DFT-r2SCAN predicts that TaCoGa8 in Pm-3m has a bulk modulus of 97 GPa.
DFT-r2SCAN predicts that RuRh₄Ga₅ in P4/m, No. 83 has a formation energy from the elements of -0.69 eV atom⁻¹.
DFT-r2SCAN gives NaOsO₃ in Im3̄, No. 204 a theoretical min. direct gap of 0.66 eV. As measured, NaOsO3 (Pnma) has a band gap of 0.1 eV (extrapolated to 0 K, by optical conductivity).
DFT-r2SCAN gives Rb₂Mn₃S₄ in Ibam, No. 72 a formation energy from the elements of -1.31 eV atom⁻¹.
DFT-r2SCAN gives ScTi2CuB5 in P-3m1 a density ρ of 4.77 g/cm³, an energy above the convex hull of competing phases of 77 meV/atom, a crystal binding energy relative to isolated atoms of 6.22 eV atom⁻¹ and a total density of states (TDOS) at E_F of 0.29 per eV per atom.
r2SCAN+rVV10 gives RbTaBr₆ in R3̄, No. 148 a bulk modulus of 15 GPa.
DFT-HSE06 gives alpha-cadmium orthotellurate a magnetic moment of 0.00 μB/atom.
r2SCAN+D4 predicts that PCl₃ (phosphorus trichloride) in P2₁, No. 4 has an atomic volume of 28.2 Å³ per atom.